YSc2InN4 (Pmm2), +2% biaxial strain in the (001) plane
functional: DFT-PBEsol
longest Y bond length in the first coordination shell: 2.391 Å
(001) out-of-plane strain: -1.039 %

ordered Mg0.5Zn0.5 (P-6m2, #187), ε_biax = +1.5% in the (0001) plane
functional: DFT-PBEsol
mean atomic volume: 17.8 Å³/atom

Mo1 N2 Nb1 (P-6m2, #187), strained +6.75% in shear between [0001] and [1-100]
functional: SCAN
DOS within ~0.2 eV of E_F: 0.397 states/eV per atom

In4AlP5 (Imm2), at 8 GPa
functional: MACE-MPA-0 (machine-learned potential)
mean atomic volume: 23.2 Å³/atom

Cd3 O7 V2 (Cmc21, #36)
functional: PBE+U
unit-cell edge length a: 19.43 Å
b-axis length: 5.413 Å
lattice constant c: 5.430 Å

chalcopyrite magnesium silicon nitride, pressure: 5 GPa
functional: HSE06@PBE
computed energy gap: 4.80 eV
observed: MgSiN2 (wurtzite-type superstructure, orthorhombic, Pna21) at ambient pressure: band gap 5.6 eV (powder, X-ray absorption and emission spectroscopy)

Ge1 S6 Sr1 Te1 (P312, #149)
functional: DFT-r2SCAN
directional harmonic mean hole mass ⟨1/m_h*⟩⁻¹: 1.791 mₑ

Mg2 O4 V1 (Fd-3m, #227), ferromagnetic
functional: DFT (LDA)
computed energy gap: 0.00 eV

MgSiCSe (R3m), on the lattice of MgGeCSe
functional: DFT-PBEsol
mean NN distance: 2.038 Å

Ca1 Cd1 S1 Se1 (Pmm2, #25)
functional: revPBE
remark: without LO-TO splitting
highest Γ-point phonon frequency: 265 cm⁻¹

CeB6 (cerium hexaboride) (Pm-3m, #221)
functional: revPBE+U
mean atomic volume: 10.1 Å³/atom
observed: volume 10.16 Å³/atom (338 K, diffraction)

ordered Si0.25Ge0.75 (P3m1, #156), ε_biax = +0.75% in the (0001) plane
functional: DFT-PBEsol
mean atomic volume: 22.4 Å³/atom

ordered Cs0.5K0.5F (R-3m, #166), pressure: 2 GPa
functional: DFT-PBEsol
computed lowest direct band-gap energy E_dir: 6.046 eV

TaO2Br (tantalum dioxybromide) (P42/mmc, #131), pressure: 4.5 GPa
functional: HSE06@PBE
computed lowest direct band-gap energy E_dir: 1.776 eV

CuAg2TeS3I (Cm)
functional: DFT-PBE
min. optical phonon freq. at Γ (imag. as negative): 26.48 cm⁻¹

C1 N1 Ta2 (Imm2, #44), Imm2-ordered, unlike-pair fraction 75%
functional: DFT-PBEsol
unit-cell edge length a: 2.972 Å
b-axis length: 11.42 Å
lattice constant c: 5.152 Å
D_calc: 14.73 g cm⁻³
mean NN distance: 2.215 Å

ordered SrHf0.5Ti0.5O3 (Pmm2, #25), strained +2.4% in shear between [001] and [010]
functional: SevenNet-l3i5 (machine-learned potential)
energy relative to the unstrained structure: 1.716 meV/atom
σ_shear: 1.717 GPa

Ga2 N1 P1 (P3m1, #156)
functional: PET-OMat-S (machine-learned potential)
enthalpy of formation: -0.24 eV/atom

Hf1 O7 Sr3 V1 (I4mm, #107)
functional: CHGNet 0.3.0 (machine-learned potential)
elastic stiffness constant C44: 46.03 GPa
Poisson's ratio from the Hill-averaged bulk and shear moduli: 0.299
polycrystalline longitudinal sound velocity: 5.874 km s⁻¹
aggregate shear-wave velocity V_S: 3.147 km s⁻¹
Debye temperature Θ_D from the average sound velocity: 432.9 K

cubic tin monophosphide
functional: DFT (LDA)
mean atomic volume: 20.6 Å³/atom

BaCaTi2O6 (I-42m)
functional: SevenNet-0 (machine-learned potential)
remark: without LO-TO splitting
highest Γ-point phonon frequency: 758 cm⁻¹

RuCu2Al6 (Cmcm)
functional: DFT-PBEsol
D_calc: 4.465 g cm⁻³
mean NN distance: 2.497 Å
unit-cell edge length a: 5.765 Å
b-axis length: 17.47 Å
lattice constant c: 5.762 Å

ordered In0.5Ga0.5Se (P63mc, #186)
functional: r2SCAN+rVV10
remark: without LO-TO splitting
highest Γ-point phonon frequency: 270 cm⁻¹

Ag1 La4 Li1 O8 (Cmmm, #65)
functional: r2SCAN0
computed energy gap: 3.58 eV